Computed values

CaCO3 (Pnma), (001) plane strained biaxially by -1.6%
functional: r²SCAN
lattice constant a: 6.496 Å
lattice constant b: 8.381 Å
lattice constant c: 4.555 Å
density: 2.681 g/cm³
mean distance to the nearest neighbour: 1.502 Å
shortest distance from C to its first shell of neighbours: 1.284 Å
expt.: CaCO3 (Pnma): a = 7.15, b = 8.48, c = 4.13 Å (diffraction, on the paper's own axes); unstrained CaCO3 (orthorhombic, Pnma): density 2930 kg/m³, or 2.93 g/cm³ (298 K)

Ga2AlAs3 (I-4m2), in the Ga2AlP3 lattice
functional: PBEsol
mean distance to the nearest neighbour: 2.359 Å
mean distance from the As site to its 4 nearest neighbours: 2.360 Å

CoAg2Cu (Pmm2), under 12 GPa
functional: PBEsol
volume: 13.0 Å³ per atom

Cr2O5 (Pmmn)
functional: rev-vdW-DF2
remark: doubtful
volume: 12.8 Å³ per atom

BaCuP (P63/mmc), at 1 GPa
functional: PBEsol
volume: 22.4 Å³ per atom

ThRu2 (Fd-3m)
functional: PBEsol
remark: doubtful: the average over energy may be far from the value at the Fermi level itself, and can even change the other way
density of states within about 0.2 eV of the Fermi level: 1.199 states/eV per atom

LiRhSc2 (Fm-3m)
functional: SevenNet-0 (machine-learned potential)
formation energy: -0.56 eV per atom

Ag3NO4 (P-43n)
functional: PBEsol
formation energy: -0.10 eV per atom

PbSiP2 (P3m1)
functional: PBE+D3(BJ)
lattice constant a: 3.722 Å
lattice constant c: 8.464 Å
density: 4.860 g/cm³
mean distance to the nearest neighbour: 2.350 Å
shortest distance from P to its first shell of neighbours: 2.212 Å
longest distance from P to its first shell of neighbours: 2.346 Å

MnFe2Ni3 (Pmmm), (100) plane strained biaxially by -1.2%
functional: PET-OMat-S (machine-learned potential)
volume: 11.2 Å³ per atom

TiNbO4 (I-4m2), (001) plane strained biaxially by +1.2%
functional: rSCAN
net magnetic moment: 0.11 μB per atom

SnZnO2 (P4mm)
functional: revPBE+D3(BJ)
remark: doubtful
mean electron effective mass: 0.32 electron masses

Cd2HfSnO6 (I4/m)
functional: vdW-DF-cx
remark: doubtful: it includes the strain energy of another functional's geometry
formation energy: -2.04 eV per atom

double perovskite Sr2MgWO6 (I4/m), under uniaxial strain of -0.8% in the [001] direction
functional: PBEsol
calculated smallest direct gap: 3.021 eV
expt.: unstrained Sr2MgWO6 (I4/m): band gap 3.6 eV (powder, diffuse reflectance)

Hf2CN (P4/mmm), -1.6% biaxial strain in the (001) plane
functional: PBEsol
density of states within about 0.2 eV of the Fermi level: 0.214 states/eV per atom
mean Fermi velocity: 9.112 10⁵ m/s
mean in-plane stress, positive in tension: -11.86 GPa

HfZrS4 (P-3m1), (0001) plane strained biaxially by +1.2%
functional: PBE+D3(BJ)
calculated band gap: 0.76 eV

Au2HgSnTe4 (I-42m), under 1 GPa
functional: PET-OMAD-S (machine-learned potential)
volume: 32.2 Å³ per atom

BC2N (Pmm2), (100) biaxial strain, ε∥ = -2.25%, ε⊥ = 0
functional: PBE
lowest optical phonon at the zone centre (negative if imaginary): 707.9 cm⁻¹
mean electronic relative permittivity: 5.640

TaWSe4 (Pmmn)
functional: PBE+D3(BJ)
lattice constant a: 3.353 Å
lattice constant b: 12.66 Å
lattice constant c: 5.810 Å
density: 9.164 g/cm³
mean distance to the nearest neighbour: 2.552 Å
shortest distance from Se to its first shell of neighbours: 2.545 Å
expt.: W0.50Ta0.50Se2 (alloy, CdCl2 type, R-3m): density 8.999 g/cm³ (powder, X-ray density)

Sn2GeSe6 (P-31m), under 3 GPa
functional: SevenNet-0+D3(BJ) (machine-learned potential)
lowest optical phonon at the zone centre (negative if imaginary): 32.79 cm⁻¹

WReTe4 (P-6m2)
functional: r²SCAN
net magnetic moment: 0.16 μB per atom

Ni6GaAl (P4/mmm)
functional: PBE
net magnetic moment: 0.20 μB per atom

HfZrO4 (Pmmn), +2.25% shear strain between [100] and [001]
functional: PBEsol
remark: doubtful: the differences between the cells may be largely numerical noise or rounding
mean electron effective mass: 0.89 electron masses

ZrS2 (P21/c), -2.4% biaxial strain in the (001) plane
functional: PBEsol
longest distance from Zr to its first shell of neighbours: 2.620 Å
strain normal to the (001) plane: 2.472 %

C (Fd-3m)
functional: PBE
shear modulus (Hill average): 518.4 GPa
Young's modulus (Hill average): 1113 GPa
elastic constant C11: 1052 GPa
elastic constant C12: 125.6 GPa
elastic constant C44: 558.7 GPa
expt.: shear modulus 532.23 GPa (cubic, 298 K), Young's modulus 1141 GPa (diamond, indenter tip), C11 1076 GPa (diamond, single crystal, 298 K, adiabatic), C12 125 GPa (diamond, 300 K), C44 550 GPa (diamond)

SnGeTe2 (C2/m), ordered C2/m structure
functional: r²SCAN
lattice constant a: 22.60 Å
lattice constant b: 4.369 Å
lattice constant c: 7.654 Å
density: 6.244 g/cm³
mean distance to the nearest neighbour: 3.010 Å
β of the conventional cell: 109.5 °

MgCdTi2O6 (R3), under uniaxial strain of -1.2% in the [1-100] direction
functional: PBE
volume: 11.3 Å³ per atom

Sr3Ti2SnO9 (P4/mmm), -2.4% uniaxial strain along [001], other dimensions held
functional: PBE
calculated band gap: 1.90 eV

SiO2 (P3_121), (0001) plane strained biaxially by +3.6%
functional: non-SCC DFTB (tight binding)
remark: doubtful
energy relative to the unstrained cell: 7.115 meV/atom
mean in-plane stress, positive in tension: 2.481 GPa

B2 YRh (Pm-3m)
functional: PET-MAD-S 1.6 (machine-learned potential)
volume: 19.9 Å³ per atom
expt.: volume 19.77 Å³/atom (diffraction)

Co3GeSnS2 (R-3m), FM ordering
functional: LDA
density of states within about 0.4 eV of the Fermi level: 0.581 states/eV per atom

KMgNiF6 (Imma)
functional: PBE+U
volume: 14.9 Å³ per atom